crystal & space group & experiment & theory & remark & result \\
\hline
AlSc₂ & P6₃/mmc & - & r2SCAN+rVV10 & - & magnetic moment per atom 0.26 Bohr magnetons per atom \\
hcp hafnium & - & longitudinal speed of sound 3671 m/s, transverse speed of sound 2000 m/s (hcp), Debye temperature 252 K (hex) & optB86b-vdW & - & longitudinal velocity of sound 3.73 km s⁻¹; transverse sound velocity vt 2.03 km s⁻¹; Debye temperature 241 K \\
tungsten tetrachloride & C2/m & - & PET-OMATPES (a learned potential that was trained on r2SCAN), at its own relaxed structure and not DFT's & - & atomic volume 24.4 A^3/atom \\
hP12-tungsten diboride & - & - & GGA-PBEsol & - & c33 719 GPa; c44 241 GPa; c66 230 GPa \\
tetragonal zinc difluoride & - & highest zone-centre phonon 522 cm⁻¹ (rutile, B2g Raman) & r2SCAN+D4 & without LO-TO splitting & ω_max(Γ) 526 1/cm \\
CdI2-type VCl2 & P-3m1 & - & BLYP & it relaxed far from the starting structure; in its own antiferromagnetic order & magnetic moment per atom 0.00 Bohr magnetons per atom \\
α-boron suboxide & - & a = 5.367, c = 12.325 Å & revTPSS & - & unit-cell parameter a 5.373 angstrom; c-axis length 12.268 angstrom \\
rock-salt europium(II) selenide & - & formation enthalpy -392.5 kJ/mol, or -2.034 eV/atom & optB86b-vdW & - & ΔEf -2.11 eV per atom \\
1T-nickel ditelluride & P3̄m1 & - & LDA & - & longitudinal velocity of sound 3.81 km s⁻¹; transverse sound velocity vt 2.07 km s⁻¹; Debye temperature 243 K \\
sillenite-type Bi₁₂O₂₀Ti & - & volume 16.09 Å³/atom (293 K, diffraction) & RPBE & - & atomic volume 17.7 A^3/atom \\
Au₂Ge₂La & I4/mmm & - & r²SCAN & - & ΔEf -0.65 eV per atom \\
Li2O & Fm-3m & formation enthalpy -140 kcal/mol & revPBE+D3 & - & ΔEf -2.02 eV per atom \\